DFT results

## ZrHf2CN2 (space group No. 156)
PET-MAD-S 1.6 (machine-learned potential) results
mean atomic volume: 12 A^3/atom

## Au5Si (space group No. 189)
DFT (PBEsol) results
mean atomic volume: 17 A^3/atom

## CrTiNa2S4 (space group No. 10)
DFT (r2SCAN) results
mean atomic volume: 18 A^3/atom

## Zn6S5O (space group No. 6)
AM05 results
mean atomic volume: 18 A^3/atom

## geikielite (TiMgO3) (space group No. 148), -1.5% strain applied along the [0001] axis
MS1 results
mean atomic volume: 10 A^3/atom
expt.: unstrained TiMgO3 (R-3): volume = 10.26 Å³/atom (diffraction)

## AuSr2 (space group No. 58), under biaxial strain of +1.2% in the (010) plane
PET-MAD-S 1.6 (machine-learned potential) results
mean atomic volume: 42 A^3/atom

## AgZnVSO3 (space group P1)
hybrid DFT (HSE06) results
mean atomic volume: 18 A^3/atom

## PdAu5 (space group No. 155)
DFT (r2SCAN) results
mean atomic volume: 17 A^3/atom